| Crystal | Symmetry | Case | experiment | Theory | Remark | Result |
|---|---|---|---|---|---|---|
| B2 ScMg | - | - | - | r²SCAN | - | λ_ep 0.317; mean free path l_e of conduction electrons at 300 K 5.372 nm |
| B2 YZn | Pm-3m | - | - | r²SCAN | - | λ_ep 0.568; mean free path l_e of conduction electrons at 300 K 3.081 nm |
| titanium | P6/mmm | +1% uniaxial strain along [1-100], other dimensions held | unstrained Ti (P63/mmc): electron–phonon coupling constant = 0.38 (by McMillan's formula, from Tc and Debye temperature, mu* = 0.13) | GGA-PBEsol | - | λ_ep 0.463; mean free path l_e of conduction electrons at 300 K 3.204 nm |
| indium monotelluride | Fm-3m | - | electron–phonon coupling constant = 0.63 (cubic rocksalt, by McMillan's formula, specific heat with McMillan formula) | GGA-PBEsol | - | λ_ep 0.634; mean free path l_e of conduction electrons at 300 K 6.617 nm |
| B2 AuZn | Pm-3m | at 20 GPa | - | r²SCAN | - | λ_ep 0.364; mean free path l_e of conduction electrons at 300 K 18.48 nm |
| TiOs | Pm-3m | on the lattice of HfOs | - | r²SCAN | - | λ_ep 0.087; mean free path l_e of conduction electrons at 300 K 42.26 nm |
| CsCl-type RuGa | - | - | - | r²SCAN | - | λ_ep 0.495; mean free path l_e of conduction electrons at 300 K 5.932 nm |
| bcc vanadium | - | at 16 GPa | V (Im-3m) at ambient pressure: electron–phonon coupling constant = 0.6 (empirical, from tunnelling or Tc measurements) | GGA-PBEsol | doubtful | λ_ep 1.437 |
| bcc molybdenum | - | at 7.5 GPa | Mo (Im-3m) at ambient pressure: electron–phonon coupling constant = 0.41 (by McMillan's formula, inverted McMillan formula from Tc and the Debye temperature) | GGA-PBEsol | - | λ_ep 0.420; mean free path l_e of conduction electrons at 300 K 13.38 nm |
| gamma-titanium aluminide | P4/mmm | -1.6% uniaxial strain along [110] | - | GGA-PBEsol | - | λ_ep 0.454; mean free path l_e of conduction electrons at 300 K 4.951 nm |
| CrB-type YSi | Cmcm | - | - | GGA-PBEsol | - | λ_ep 0.247; mean free path l_e of conduction electrons at 300 K 8.220 nm |
| LuH2 | Fm-3m | on the lattice of LaH2 | - | r²SCAN | doubtful | λ_ep 1.975; mean free path l_e of conduction electrons at 300 K 1.158 nm |
| D03 LaMg3 | - | - | - | GGA-PBEsol | - | λ_ep 0.298; mean free path l_e of conduction electrons at 300 K 8.112 nm |
| AuGa2 | Fm-3m | - | electron–phonon coupling constant = 0.442 (fluorite, single crystal, by McMillan's formula, from measured Tc, assuming mu* = 0.1) | r²SCAN | - | λ_ep 0.570; mean free path l_e of conduction electrons at 300 K 11.04 nm |
| rock-salt ZrC | Fm-3m | +3.38% shear strain between [110] and [001] | - | GGA-PBEsol | - | λ_ep 0.171; mean free path l_e of conduction electrons at 300 K 22.29 nm |
| NbMo | Pm-3m | - | - | GGA-PBEsol | - | λ_ep 0.280; mean free path l_e of conduction electrons at 300 K 15.97 nm |